Relaxed structures from a DFT study of Co on Hf's site in HfO2 (P42/nmc)

They can include metastable forms and reference structures, such as a clean host or a free molecule. Learned potentials proposed many of the starting structures, and made any amorphous part.

A periodic cell (CoHf19O40, net moment 3 μB), relaxed in DD-RSH-CAM:
60
Lattice="3.5764 7.1528 -5.2019 3.5764 7.1528 5.2019 7.1528 -3.5764 -5.2019" pbc="T T T"
O 9.85 2.805 -8.123
O 8.012 4.479 -7.59
Hf 9.891 4.46 -6.561
Hf 6.303 4.421 -6.496
O 6.342 6.229 -5.552
O 9.86 2.65 -5.52
O 9.752 6.26 -5.489
O 13.323 9.815 -5.499
O 6.285 2.688 -5.446
O 8.097 4.385 -4.999
O 4.435 4.468 -4.995
O 8.013 0.856 -4.93
O 11.539 8.049 -4.899
O 8.031 8.055 -4.62
Hf 8.066 6.131 -3.981
Hf 8.1 -0.967 -3.902
Hf 8.041 2.634 -3.881
Hf 4.482 2.711 -3.911
Hf 4.509 6.23 -3.891
Hf 11.59 6.299 -3.874
Hf 11.614 9.86 -3.925
Hf 8.08 9.953 -3.94
O 6.293 5.983 -2.995
O 6.296 10.106 -2.979
O 6.312 -1.008 -2.876
O 2.682 2.588 -2.921
O 9.864 2.583 -2.912
O 6.248 2.747 -2.867
O 9.777 6.418 -2.852
O 9.817 9.715 -2.836
O 8.126 4.418 -2.377
O 4.412 4.459 -2.386
O 8.158 11.665 -2.392
O 8.005 0.94 -2.303
O 4.613 8.049 -2.327
O 11.69 8.041 -2.33
O 4.521 0.863 -2.213
O 7.842 8.062 -1.877
Hf 2.649 0.871 -1.366
Hf 6.27 4.543 -1.373
Hf 6.314 11.592 -1.401
Hf 2.706 4.447 -1.289
Hf 9.823 4.431 -1.273
Hf 6.296 0.929 -1.223
Hf 9.898 8.015 -1.243
Co 6.042 8.087 -1.014
O 6.163 6.355 -0.354
O 2.712 2.661 -0.318
O 6.232 2.72 -0.26
O 9.88 6.195 -0.255
O 6.211 9.81 -0.308
O 0.949 0.833 0.247
O 4.511 4.512 0.187
O 7.964 4.516 0.228
O 4.344 8.096 0.268
O 8.216 8.043 0.36
Hf 4.479 6.286 1.242
Hf 8.102 6.254 1.334
O 6.266 6.413 2.24
O 4.402 8.076 2.857

A periodic cell (CoHf19O40, net moment 3 μB), relaxed in DD-RSH-CAM with forces of up to 0.14 eV/Å left:
60
Lattice="3.5764 7.1528 -5.2019 3.5764 7.1528 5.2019 7.1528 -3.5764 -5.2019" pbc="T T T"
O 9.83 2.695 -8.026
O 8.064 4.5 -7.479
Hf 9.983 4.497 -6.509
Hf 6.333 4.452 -6.435
O 6.24 6.286 -5.522
O 6.228 2.676 -5.435
O 9.882 2.729 -5.439
O 9.827 6.262 -5.409
O 13.374 9.876 -5.433
O 8.141 0.938 -4.869
O 4.341 4.432 -4.947
O 7.996 4.469 -4.873
O 11.708 7.994 -4.886
O 8.05 8.065 -4.934
Hf 8.098 -0.881 -3.939
Hf 4.564 2.681 -3.87
Hf 4.431 6.27 -3.915
Hf 7.953 6.28 -3.902
Hf 8.077 9.825 -3.913
Hf 11.63 9.822 -3.904
Hf 8.093 2.704 -3.817
Hf 11.471 6.246 -3.81
O 6.194 5.904 -2.993
O 6.299 10.141 -2.99
O 9.905 2.64 -2.856
O 6.36 -0.946 -2.812
O 6.282 2.741 -2.824
O 9.706 6.315 -2.786
O 9.821 9.734 -2.832
O 4.573 0.901 -2.314
O 8.036 1.009 -2.276
O 4.356 4.3 -2.296
O 8.085 4.389 -2.252
O 4.62 7.961 -2.35
O 7.84 7.992 -2.347
O 11.599 7.967 -2.278
O 8.189 11.736 -2.336
Hf 2.694 0.893 -1.423
Hf 6.202 4.444 -1.354
Hf 6.339 11.742 -1.398
Hf 9.652 8.056 -1.327
Hf 6.313 0.892 -1.225
Hf 2.612 4.536 -1.231
Hf 9.817 4.522 -1.214
Co 6.219 7.882 -1.213
O 6.28 9.724 -0.827
O 2.643 2.664 -0.383
O 6.168 6.267 -0.368
O 6.326 2.672 -0.21
O 9.875 6.31 -0.205
O 0.865 0.896 0.283
O 4.492 4.454 0.268
O 8.062 4.517 0.347
O 8.093 8.04 0.273
O 4.428 8.096 0.274
Hf 4.526 6.263 1.256
Hf 8.144 6.293 1.362
O 6.241 9.616 2.006
O 6.308 6.434 2.246
O 4.401 8.122 2.897

A periodic cell (CoHf19O40, charge +2, net moment 3 μB), relaxed in DD-RSH-CAM with forces of up to 0.16 eV/Å left:
60
Lattice="3.5764 7.1528 -5.2019 3.5764 7.1528 5.2019 7.1528 -3.5764 -5.2019" pbc="T T T"
O 9.882 2.59 -7.986
O 8.052 4.272 -7.518
Hf 9.906 4.417 -6.59
Hf 6.316 4.48 -6.471
O 6.217 2.714 -5.406
O 10 2.745 -5.387
O 10.062 6.128 -5.449
O 6.156 6.284 -5.439
O 13.237 10.065 -5.347
O 8.135 7.901 -4.977
O 8.211 0.931 -4.881
O 4.156 4.465 -4.862
O 8.032 4.49 -4.95
O 11.867 7.931 -4.896
Hf 8.112 9.723 -4.088
Hf 7.98 -0.838 -3.872
Hf 8.071 2.724 -3.89
Hf 4.439 6.381 -3.938
Hf 4.545 2.783 -3.757
Hf 7.875 6.186 -3.782
Hf 11.518 6.196 -3.829
Hf 11.61 9.721 -3.783
O 2.637 2.548 -2.99
O 6.092 5.843 -2.928
O 6.325 9.984 -2.947
O 6.23 -0.964 -2.818
O 6.341 2.738 -2.814
O 9.823 2.679 -2.804
O 9.754 6.33 -2.797
O 9.703 9.75 -2.814
O 4.56 0.934 -2.354
O 4.576 7.99 -2.39
O 8.03 0.866 -2.321
O 8.087 4.487 -2.315
O 7.783 7.875 -2.341
O 11.55 8.096 -2.303
O 4.379 4.167 -2.165
O 8.106 11.873 -2.234
O 6.34 9.835 -1.542
Hf 2.672 0.907 -1.379
Hf 9.586 8.142 -1.371
Hf 6.222 4.359 -1.336
Hf 9.818 4.659 -1.257
Hf 6.26 11.931 -1.282
Hf 6.308 0.754 -1.24
Hf 2.613 4.526 -1.225
Co 6.248 7.955 -1.095
O 2.792 2.656 -0.263
O 6.527 6.117 -0.268
O 6.364 2.551 -0.184
O 9.784 6.437 -0.175
O 0.846 1.006 0.216
O 7.867 8.241 0.212
O 4.62 4.454 0.335
O 7.942 4.606 0.31
O 4.887 8.049 0.27
Hf 8.038 6.49 1.284
Hf 4.5 6.211 1.383
O 6.333 6.371 2.371
O 4.392 8.068 2.853

A periodic cell (CoHf19O40, charge +4, net moment 3 μB), relaxed in DD-RSH-CAM with forces of up to 0.18 eV/Å left:
60
Lattice="3.5764 7.1528 -5.2019 3.5764 7.1528 5.2019 7.1528 -3.5764 -5.2019" pbc="T T T"
O 10.046 3.011 -7.952
O 9.98 5.938 -7.852
O 7.97 4.408 -7.471
Hf 6.11 4.431 -6.524
Hf 9.694 4.383 -6.304
O 6.081 6.231 -5.539
O 6.014 2.612 -5.424
O 13.314 9.89 -5.368
O 9.819 2.591 -5.285
O 9.832 6.191 -5.262
O 7.976 0.951 -5.031
O 4.331 4.477 -5.044
O 8.044 4.437 -4.91
O 7.99 7.982 -4.883
O 11.696 7.971 -4.937
Hf 4.388 6.253 -4.114
Hf 7.919 -0.799 -3.998
Hf 11.721 6.082 -3.981
Hf 8.144 9.81 -3.963
Hf 8.028 2.645 -3.852
Hf 4.458 2.786 -3.887
Hf 11.698 9.824 -3.854
Hf 8.202 6.261 -3.768
Hf 4.592 -1.098 -3.635
O 6.18 6.273 -3.004
O 6.275 10.045 -2.884
O 2.698 2.501 -2.848
O 6.252 2.747 -2.806
O 9.853 9.787 -2.835
O 9.722 2.675 -2.708
O 9.993 6.342 -2.728
O 5.495 8.887 -2.617
O 4.42 4.39 -2.474
O 7.942 0.859 -2.387
O 11.828 8.258 -2.372
O 7.966 11.615 -2.419
O 4.567 0.693 -2.271
O 8.057 4.618 -2.315
O 8.063 8.04 -2.233
O 6.026 6.367 -1.604
Hf 10.009 8.105 -1.415
Hf 2.717 0.887 -1.32
Hf 6.253 4.253 -1.329
Hf 9.826 4.551 -1.251
Hf 6.155 11.64 -1.26
Hf 6.283 0.758 -1.186
Hf 2.794 4.471 -1.247
Co 6.498 8.18 -1.145
O 2.734 2.702 -0.253
O 6.255 2.541 -0.188
O 6.301 9.8 -0.245
O 9.685 6.393 -0.081
O 4.51 7.915 0.13
O 0.766 0.973 0.219
O 4.671 4.531 0.173
O 7.847 4.507 0.272
O 7.633 7.81 0.45
Hf 4.326 6.232 1.425
O 6.233 6.209 2.186
O 4.425 7.962 2.825

A periodic cell (CoHf19O40, charge +7, net moment 4 μB), relaxed in HSE06 with forces of up to 0.24 eV/Å left:
60
Lattice="3.5764 7.1528 -5.2019 3.5764 7.1528 5.2019 7.1528 -3.5764 -5.2019" pbc="T T T"
O 10.022 2.878 -7.878
O 10.079 5.799 -7.908
O 7.856 4.41 -7.655
Hf 6.109 4.194 -6.402
Hf 9.651 4.353 -6.389
O 6.29 6.162 -5.588
O 9.705 6.18 -5.377
O 5.829 2.38 -5.319
O 13.342 9.91 -5.281
O 7.987 0.943 -5.159
O 9.821 2.594 -5.21
O 7.923 4.25 -5.103
O 4.401 4.455 -5.113
O 11.622 8.002 -5.047
O 7.966 8.089 -4.808
Hf 8.098 6.126 -4.107
Hf 4.369 6.208 -4.106
Hf 8.022 -0.809 -4.039
Hf 11.599 9.812 -3.896
Hf 8.034 2.568 -3.813
Hf 4.407 2.714 -3.77
Hf 11.686 6.226 -3.775
Hf 4.733 -1.131 -3.718
O 6.239 6.445 -3.051
O 9.819 6.374 -2.768
O 6.264 2.641 -2.693
O 9.722 9.61 -2.718
O 2.698 2.585 -2.577
O 9.711 2.64 -2.614
O 4.512 4.45 -2.566
O 6.634 10.08 -2.586
O 8.002 0.781 -2.493
O 8.044 4.531 -2.55
O 11.79 8.115 -2.5
O 5.634 9.074 -2.503
O 4.589 0.663 -2.289
O 6.646 6.598 -1.735
O 7.654 7.608 -1.75
Hf 6.331 4.244 -1.367
Hf 10.014 7.981 -1.376
Hf 2.806 4.527 -1.322
Hf 9.76 4.522 -1.336
Hf 6.321 0.799 -1.235
Hf 6.154 11.67 -1.191
Hf 2.77 0.969 -1.118
Co 6.063 8.331 -0.81
O 6.301 2.608 -0.138
O 9.775 6.309 -0.066
O 2.781 2.844 -0.048
O 4.742 4.678 0.002
O 4.396 8.023 0.05
O 7.912 4.519 0.103
O 6.269 9.92 0.075
O 0.972 0.924 0.219
O 7.039 7.512 0.693
Hf 4.594 2.907 1.147
Hf 4.249 6.312 1.377
O 6.327 6.679 1.617
O 4.67 4.676 2.623
O 4.394 8.016 2.78

A periodic cell (CoHf19O40, charge +5, net moment 6 μB), relaxed in HSE06 with forces of up to 0.52 eV/Å left:
60
Lattice="3.5764 7.1528 -5.2019 3.5764 7.1528 5.2019 7.1528 -3.5764 -5.2019" pbc="T T T"
O 10.072 2.968 -7.921
O 9.938 5.951 -7.905
O 7.962 4.336 -7.513
Hf 9.663 4.41 -6.343
O 6.164 6.218 -5.513
O 6.095 2.669 -5.434
O 9.816 2.627 -5.285
O 9.862 6.211 -5.298
O 13.341 9.95 -5.324
O 7.965 0.965 -5.045
O 8.06 4.457 -4.96
O 11.639 8.065 -4.973
O 7.934 8.058 -4.723
Hf 4.441 6.226 -4.11
Hf 7.873 -0.78 -4.025
Hf 4.44 2.753 -3.993
Hf 8.005 2.686 -3.91
Hf 11.743 6.201 -3.932
Hf 8.184 6.251 -3.854
Hf 11.677 9.887 -3.843
O 6.198 6.378 -2.981
O 6.208 9.547 -2.983
O 2.735 2.548 -2.79
O 6.246 2.594 -2.795
O 9.763 9.71 -2.838
O 9.689 2.714 -2.681
O 9.963 6.35 -2.75
O 4.494 4.432 -2.607
O 7.81 11.49 -2.538
O 8.054 0.728 -2.426
O 8.037 4.6 -2.395
O 11.832 8.213 -2.425
O 5.419 8.733 -2.382
O 4.505 0.546 -2.113
O 8.013 7.851 -2.004
O 6.028 6.349 -1.581
Hf 6.272 4.248 -1.396
Hf 2.862 4.564 -1.363
Hf 10.059 8.112 -1.368
Hf 9.635 11.613 -1.41
Hf 9.802 4.583 -1.296
Hf 6.326 0.772 -1.249
Hf 2.701 0.967 -1.2
Hf 6.142 11.751 -1.198
Co 6.419 8.032 -0.728
O 6.212 2.577 -0.219
O 2.815 2.845 -0.237
O 6.254 9.895 -0.203
O 9.765 6.337 -0.129
O 7.942 11.653 0.044
O 4.712 4.659 0.052
O 7.839 4.537 0.223
O 4.596 7.944 0.178
O 0.938 0.981 0.274
O 7.711 7.897 0.546
Hf 4.589 2.848 1.083
Hf 4.288 6.278 1.428
Hf 8.099 6.135 1.542
O 6.158 6.005 2.187
O 4.45 7.967 2.861

A periodic cell (CoHf19O40, charge +4, net moment 5 μB), relaxed in HSE06 with forces of up to 0.13 eV/Å left:
60
Lattice="3.5764 7.1528 -5.2019 3.5764 7.1528 5.2019 7.1528 -3.5764 -5.2019" pbc="T T T"
O 10.057 2.996 -7.959
O 9.944 5.931 -7.908
O 7.943 4.345 -7.533
Hf 6.104 4.444 -6.554
Hf 9.656 4.393 -6.368
O 6.177 6.216 -5.5
O 6.116 2.634 -5.422
O 13.313 9.896 -5.36
O 9.826 2.624 -5.311
O 9.839 6.182 -5.301
O 8.023 0.917 -5.022
O 8.043 4.434 -4.962
O 11.617 8.028 -4.947
O 8.031 8.039 -4.728
Hf 4.402 6.199 -4.115
Hf 7.958 -0.841 -3.961
Hf 4.415 2.704 -3.958
Hf 11.718 6.166 -3.956
Hf 7.999 2.648 -3.896
Hf 11.649 9.872 -3.868
Hf 8.193 6.228 -3.835
O 6.186 6.278 -3.003
O 2.684 2.529 -2.791
O 6.23 2.681 -2.817
O 9.744 9.687 -2.829
O 6.334 9.935 -2.793
O 9.699 2.659 -2.725
O 9.973 6.349 -2.743
O 4.427 4.41 -2.557
O 5.497 8.82 -2.493
O 7.943 11.611 -2.501
O 7.951 0.809 -2.394
O 8.06 4.584 -2.371
O 11.822 8.258 -2.392
O 4.535 0.664 -2.181
O 8.022 7.825 -2.049
O 6.01 6.358 -1.604
Hf 6.253 4.264 -1.41
Hf 2.672 0.898 -1.284
Hf 2.814 4.51 -1.308
Hf 10.058 8.085 -1.347
Hf 6.146 11.648 -1.276
Hf 6.294 0.791 -1.173
Hf 9.802 4.562 -1.244
Co 6.357 8.101 -0.863
O 6.247 2.611 -0.206
O 2.804 2.75 -0.236
O 6.244 9.893 -0.159
O 9.794 6.329 -0.109
O 4.692 4.628 0.089
O 4.579 7.943 0.148
O 7.957 11.611 0.076
O 0.881 0.939 0.228
O 7.85 4.562 0.229
O 7.693 7.891 0.446
Hf 4.545 2.833 1.133
Hf 4.309 6.273 1.431
Hf 8.128 6.175 1.505
O 6.209 6.172 2.225
O 4.411 7.958 2.841

A periodic cell (CoHf19O40, charge -3, net moment 2 μB), relaxed in HSE06 with forces of up to 0.16 eV/Å left:
60
Lattice="3.5764 7.1528 -5.2019 3.5764 7.1528 5.2019 7.1528 -3.5764 -5.2019" pbc="T T T"
O 9.897 2.55 -8.05
O 8.207 4.387 -7.555
Hf 6.438 4.525 -6.555
Hf 9.951 4.347 -6.443
O 10.194 6.246 -5.777
O 9.69 2.554 -5.495
O 6.407 2.796 -5.502
O 13.368 9.93 -5.466
O 6.153 6.247 -5.379
O 8.219 7.837 -5.066
O 7.965 0.773 -4.974
O 8.122 4.58 -4.965
O 11.736 8.07 -4.908
O 4.269 4.508 -4.68
Hf 11.554 6.191 -4.074
Hf 4.443 6.486 -3.991
Hf 8.06 9.606 -3.993
Hf 8.043 2.666 -3.943
Hf 11.615 9.84 -3.891
Hf 8.281 -0.888 -3.747
Hf 4.329 2.733 -3.737
Hf 7.798 6.239 -3.744
O 6.304 -0.683 -3.108
O 9.78 6.054 -3.102
O 6.255 2.545 -2.956
O 9.825 2.824 -2.951
O 2.487 2.696 -2.791
O 6.029 5.955 -2.783
O 9.758 9.949 -2.849
O 6.469 10.129 -2.782
O 8.013 7.985 -2.438
O 4.482 8.099 -2.435
O 11.454 8.1 -2.372
O 4.386 0.996 -2.337
O 8.153 0.961 -2.337
O 7.931 4.422 -2.32
O 4.391 4.091 -2.014
O 8.112 11.998 -2.013
Hf 6.26 0.896 -1.462
Hf 9.828 4.465 -1.463
Hf 2.49 4.408 -1.357
Co 6.255 8.055 -1.261
Hf 9.707 8.163 -1.26
Hf 2.682 0.888 -1.214
Hf 6.189 4.532 -1.134
Hf 6.316 11.567 -1.14
O 9.461 6.269 -0.571
O 6.278 2.589 -0.269
O 2.781 2.684 -0.181
O 6.276 6.356 -0.173
O 6.218 9.751 -0.176
O 0.707 1.1 0.137
O 7.899 4.46 0.315
O 4.286 7.899 0.311
O 8.209 8.204 0.291
O 4.66 4.431 0.528
Hf 8.104 6.349 1.13
Hf 4.602 6.21 1.467
O 6.447 6.231 2.414
O 4.549 7.93 2.878

A periodic cell (CoHf19O40, charge +7, net moment 2 μB), relaxed in DD-RSH-CAM with forces of up to 0.13 eV/Å left:
60
Lattice="3.5764 7.1528 -5.2019 3.5764 7.1528 5.2019 7.1528 -3.5764 -5.2019" pbc="T T T"
O 10.011 2.921 -7.936
O 10.075 5.837 -7.897
O 7.871 4.46 -7.619
Hf 6.123 4.239 -6.391
Hf 9.643 4.388 -6.408
O 6.207 6.179 -5.612
O 9.844 2.644 -5.267
O 9.766 6.178 -5.312
O 13.355 9.9 -5.346
O 6.038 2.485 -5.232
O 8.056 0.925 -5.108
O 7.957 4.331 -5.06
O 11.705 7.974 -5.036
O 7.961 8.055 -4.807
Hf 4.389 6.2 -4.124
Hf 8.051 -0.82 -4.005
Hf 8.111 6.148 -3.998
Hf 8.182 9.982 -4.049
Hf 11.681 6.195 -3.876
Hf 11.65 9.796 -3.902
Hf 7.971 2.591 -3.845
Hf 4.433 2.725 -3.764
Hf 4.752 -1.132 -3.73
O 6.189 6.442 -3.027
O 2.679 2.573 -2.675
O 9.679 2.642 -2.669
O 6.262 2.656 -2.659
O 9.833 6.424 -2.746
O 9.75 9.676 -2.695
O 6.508 9.999 -2.661
O 4.483 4.415 -2.559
O 7.986 0.781 -2.469
O 8.034 4.588 -2.477
O 11.814 8.165 -2.477
O 5.61 8.954 -2.417
O 4.581 0.667 -2.31
O 6.03 6.409 -1.638
O 7.879 8.095 -1.59
Hf 10.076 8.038 -1.35
Hf 6.306 4.285 -1.338
Hf 2.809 4.518 -1.316
Hf 9.774 4.527 -1.321
Hf 6.192 11.672 -1.267
Hf 6.32 0.801 -1.221
Hf 2.729 0.973 -1.169
Co 6.184 8.138 -0.875
O 6.313 2.58 -0.107
O 2.784 2.795 -0.119
O 9.787 6.343 -0.056
O 6.334 9.756 -0.077
O 4.535 8.029 -0.029
O 7.939 4.504 0.14
O 4.688 4.601 0.066
O 7.934 11.561 0.108
O 0.94 0.941 0.206
O 7.012 7.472 0.631
Hf 4.223 6.274 1.358
O 6.317 6.637 1.533
O 4.574 4.656 2.679
O 4.382 7.993 2.738

A periodic cell (CoHf19O40, charge +7, net moment 4 μB), relaxed in DD-RSH-CAM with forces of up to 0.18 eV/Å left:
60
Lattice="3.5764 7.1528 -5.2019 3.5764 7.1528 5.2019 7.1528 -3.5764 -5.2019" pbc="T T T"
O 9.999 2.913 -7.936
O 10.066 5.867 -7.873
O 7.864 4.455 -7.592
Hf 6.108 4.221 -6.396
Hf 9.643 4.417 -6.378
O 6.111 6.145 -5.622
O 13.333 9.902 -5.361
O 9.87 2.67 -5.281
O 9.717 6.21 -5.304
O 6.036 2.466 -5.211
O 8.082 0.946 -5.137
O 11.704 7.959 -5.068
O 7.947 4.359 -5.034
O 7.916 8.053 -4.794
Hf 4.341 6.15 -4.135
Hf 8.042 -0.813 -4.025
Hf 7.972 2.608 -3.873
Hf 8.113 6.179 -3.941
Hf 11.634 9.789 -3.91
Hf 11.663 6.234 -3.817
Hf 4.745 -1.142 -3.715
Hf 4.455 2.595 -3.659
O 6.143 6.376 -3.086
O 9.683 2.663 -2.697
O 9.884 6.38 -2.732
O 9.74 9.674 -2.69
O 6.573 10.056 -2.659
O 2.655 2.543 -2.647
O 6.308 2.664 -2.643
O 4.469 4.364 -2.556
O 7.993 0.789 -2.503
O 11.807 8.142 -2.507
O 5.637 9.007 -2.537
O 8.041 4.609 -2.446
O 4.597 0.759 -2.306
O 7.959 7.912 -1.764
O 6.007 6.356 -1.691
Hf 6.31 4.276 -1.333
Hf 2.806 4.532 -1.308
Hf 9.786 4.546 -1.302
Hf 10.074 8.044 -1.349
Hf 6.185 11.733 -1.349
Hf 6.35 0.792 -1.219
Hf 2.689 0.957 -1.146
Co 6.189 8.086 -0.961
O 6.314 2.569 -0.096
O 2.768 2.798 -0.108
O 9.784 6.356 -0.051
O 6.48 9.823 -0.046
O 4.688 4.612 0.063
O 4.528 8.125 0.052
O 7.837 11.463 0.081
O 0.906 0.926 0.225
O 7.933 4.504 0.163
O 7.073 7.485 0.672
Hf 4.589 2.836 1.14
Hf 4.25 6.327 1.351
O 6.348 6.689 1.606
O 4.592 4.701 2.671
O 4.392 7.973 2.792

A periodic cell (CoHf19O40, charge +6, net moment 3 μB), relaxed in DD-RSH-CAM with forces of up to 0.24 eV/Å left:
60
Lattice="3.5764 7.1528 -5.2019 3.5764 7.1528 5.2019 7.1528 -3.5764 -5.2019" pbc="T T T"
O 9.958 6.013 -7.962
O 10.05 2.9 -7.935
O 7.986 4.363 -7.609
Hf 6.1 4.417 -6.583
Hf 9.645 4.381 -6.465
O 5.926 2.604 -5.491
O 6.228 6.207 -5.422
O 9.901 2.675 -5.291
O 9.876 6.119 -5.334
O 13.359 9.955 -5.342
O 7.959 1.05 -5.179
O 7.973 4.335 -5.12
O 4.362 4.531 -5.122
O 11.668 8.016 -5.058
O 7.909 8.032 -4.691
Hf 7.849 -0.698 -4.173
Hf 8.106 6.118 -4.053
Hf 4.476 6.241 -4.062
Hf 8.176 9.933 -4.052
Hf 4.461 2.748 -3.954
Hf 8.084 2.664 -3.857
Hf 11.668 9.857 -3.928
Hf 11.733 6.221 -3.834
O 6.309 6.463 -2.872
O 5.858 9.335 -2.927
O 9.854 9.752 -2.862
O 6.267 2.566 -2.81
O 9.782 6.448 -2.791
O 2.769 2.609 -2.695
O 9.783 2.696 -2.672
O 4.551 4.473 -2.567
O 8.113 0.773 -2.531
O 8.045 4.494 -2.523
O 11.829 8.126 -2.514
O 7.811 11.403 -2.522
O 4.511 0.532 -2.081
O 5.267 8.546 -2.129
O 7.864 8.469 -1.806
O 6.322 6.4 -1.461
Hf 6.293 4.238 -1.377
Hf 2.854 4.544 -1.363
Hf 10.029 8.116 -1.447
Hf 6.38 0.734 -1.304
Hf 9.766 4.591 -1.315
Hf 2.704 0.983 -1.157
Hf 6.195 11.766 -1.217
Co 6.399 8.14 -0.721
O 6.232 2.539 -0.221
O 9.732 6.379 -0.188
O 6.301 9.852 -0.154
O 2.747 2.863 -0.113
O 4.73 4.602 0.08
O 7.864 4.54 0.158
O 0.909 0.977 0.258
O 4.841 7.924 0.256
O 7.526 7.893 0.643
Hf 4.355 6.237 1.408
Hf 8.075 6.145 1.537
O 6.145 6.001 2.296
O 4.413 8.107 2.84

A periodic cell (CoHf19O40, charge +5), relaxed in DD-RSH-CAM with forces of up to 0.15 eV/Å left:
60
Lattice="3.5764 7.1528 -5.2019 3.5764 7.1528 5.2019 7.1528 -3.5764 -5.2019" pbc="T T T"
O 10.077 2.963 -7.913
O 9.905 5.987 -7.919
O 7.961 4.339 -7.51
Hf 9.665 4.414 -6.329
O 6.164 6.207 -5.494
O 6.089 2.675 -5.441
O 9.8 2.605 -5.291
O 9.823 6.245 -5.321
O 13.36 9.95 -5.316
O 7.916 0.968 -5.029
O 11.685 8.041 -4.974
O 8.088 4.454 -4.948
O 7.897 8.064 -4.73
Hf 4.454 6.215 -4.089
Hf 7.834 -0.767 -4.044
Hf 4.443 2.707 -3.979
Hf 8.021 2.688 -3.908
Hf 11.727 6.182 -3.928
Hf 8.182 6.256 -3.857
Hf 11.693 9.886 -3.829
O 6.12 9.447 -3.036
O 6.219 6.399 -2.925
O 9.777 9.714 -2.853
O 2.722 2.601 -2.787
O 6.263 2.595 -2.799
O 9.97 6.339 -2.768
O 9.712 2.7 -2.675
O 4.527 4.44 -2.589
O 7.801 11.445 -2.529
O 8.075 0.717 -2.43
O 8.053 4.585 -2.398
O 11.824 8.24 -2.404
O 5.398 8.713 -2.287
O 4.493 0.598 -2.143
O 8.044 7.923 -2.081
O 6.163 6.392 -1.517
Hf 6.29 4.257 -1.381
Hf 2.873 4.556 -1.382
Hf 10.054 8.114 -1.369
Hf 9.633 11.597 -1.412
Hf 6.331 0.776 -1.284
Hf 9.816 4.569 -1.299
Hf 2.703 0.975 -1.165
Hf 6.156 11.756 -1.192
Co 6.433 8.115 -0.831
O 6.21 2.566 -0.231
O 2.804 2.865 -0.218
O 9.768 6.322 -0.161
O 6.3 9.83 -0.225
O 4.72 4.651 0.055
O 7.925 11.641 0.069
O 7.839 4.526 0.23
O 4.492 7.965 0.202
O 0.946 0.977 0.293
O 7.655 7.882 0.509
Hf 4.596 2.843 1.084
Hf 4.292 6.287 1.41
Hf 8.06 6.147 1.522
O 6.142 5.98 2.196
O 4.468 7.967 2.872

A periodic cell (CoHf19O40, charge +5, net moment 6 μB), relaxed in DD-RSH-CAM with forces of up to 0.13 eV/Å left:
60
Lattice="3.5764 7.1528 -5.2019 3.5764 7.1528 5.2019 7.1528 -3.5764 -5.2019" pbc="T T T"
O 10.079 2.969 -7.923
O 9.92 5.97 -7.911
O 7.959 4.339 -7.511
Hf 9.653 4.408 -6.351
O 6.148 6.222 -5.526
O 6.085 2.68 -5.446
O 9.814 2.624 -5.291
O 9.862 6.212 -5.31
O 13.342 9.954 -5.321
O 7.933 0.971 -5.019
O 8.073 4.456 -4.955
O 11.648 8.062 -4.962
O 7.922 8.053 -4.718
Hf 4.449 6.229 -4.106
Hf 7.855 -0.774 -4.022
Hf 4.446 2.746 -3.991
Hf 8.026 2.695 -3.897
Hf 8.194 6.244 -3.858
Hf 11.74 6.191 -3.933
Hf 11.674 9.891 -3.842
O 6.213 6.376 -2.978
O 6.168 9.474 -3.038
O 2.728 2.584 -2.786
O 6.261 2.596 -2.801
O 9.962 6.363 -2.755
O 9.764 9.709 -2.844
O 9.706 2.709 -2.679
O 4.51 4.426 -2.605
O 7.799 11.464 -2.539
O 8.069 0.717 -2.414
O 8.053 4.594 -2.394
O 11.835 8.253 -2.402
O 5.397 8.722 -2.347
O 4.497 0.552 -2.103
O 8.013 7.856 -1.991
O 6.045 6.347 -1.579
Hf 6.285 4.252 -1.394
Hf 2.88 4.559 -1.376
Hf 10.072 8.121 -1.36
Hf 9.625 11.611 -1.417
Hf 6.329 0.77 -1.259
Hf 9.823 4.58 -1.298
Hf 2.706 0.976 -1.186
Hf 6.148 11.75 -1.182
Co 6.409 8.048 -0.737
O 6.208 2.572 -0.229
O 2.818 2.858 -0.234
O 6.264 9.892 -0.2
O 9.771 6.333 -0.144
O 4.715 4.651 0.051
O 7.94 11.658 0.052
O 7.826 4.539 0.231
O 4.602 7.94 0.181
O 0.929 0.983 0.27
O 7.688 7.894 0.551
Hf 4.595 2.843 1.076
Hf 4.291 6.272 1.42
Hf 8.081 6.146 1.533
O 6.149 5.983 2.18
O 4.458 7.976 2.85

A periodic cell (CoHf19O40, charge +4, net moment 1 μB), relaxed in DD-RSH-CAM:
60
Lattice="3.5764 7.1528 -5.2019 3.5764 7.1528 5.2019 7.1528 -3.5764 -5.2019" pbc="T T T"
O 10.039 3 -7.969
O 9.919 5.945 -7.91
O 7.932 4.361 -7.53
Hf 6.106 4.423 -6.547
Hf 9.65 4.387 -6.359
O 6.177 6.204 -5.481
O 6.128 2.625 -5.419
O 13.332 9.893 -5.361
O 9.812 2.605 -5.317
O 9.828 6.187 -5.313
O 8.017 0.895 -5.007
O 8.057 4.42 -4.955
O 11.658 8.008 -4.946
O 8.076 8.031 -4.75
Hf 4.405 6.184 -4.096
Hf 8.128 9.967 -4.061
Hf 4.41 2.667 -3.952
Hf 11.694 6.147 -3.965
Hf 7.934 -0.853 -3.948
Hf 7.995 2.632 -3.891
Hf 11.658 9.868 -3.858
Hf 8.19 6.221 -3.843
O 6.204 6.317 -2.962
O 2.67 2.545 -2.818
O 6.222 2.708 -2.821
O 9.972 6.337 -2.755
O 9.76 9.694 -2.833
O 6.292 9.952 -2.826
O 9.702 2.64 -2.728
O 4.434 4.438 -2.536
O 5.484 8.844 -2.455
O 7.951 11.604 -2.485
O 7.937 0.827 -2.382
O 8.062 4.58 -2.366
O 11.814 8.263 -2.372
O 4.532 0.694 -2.212
O 8.054 7.907 -2.134
O 6.119 6.411 -1.559
Hf 6.255 4.279 -1.402
Hf 2.658 0.881 -1.297
Hf 2.808 4.494 -1.304
Hf 10.054 8.07 -1.344
Hf 6.147 11.654 -1.287
Hf 6.273 0.797 -1.167
Hf 9.797 4.555 -1.238
Co 6.356 8.154 -0.913
O 2.834 2.734 -0.256
O 6.263 2.617 -0.21
O 6.269 9.829 -0.211
O 9.798 6.321 -0.118
O 4.697 4.617 0.106
O 7.937 11.592 0.1
O 0.894 0.934 0.245
O 7.864 4.554 0.238
O 4.518 7.942 0.168
O 7.656 7.883 0.409
Hf 4.309 6.269 1.431
Hf 8.107 6.183 1.494
O 6.202 6.199 2.245
O 4.407 7.954 2.854
